DFT results

DFT (PBEsol) run on CuAlS2 (copper aluminium disulphide) (P3m1, no. 156) finished: cell volume per atom = 18.2 A^3/atom; vs experiment: CuAlS2 (I-42d): volume = 18.38 Å³/atom (diffraction)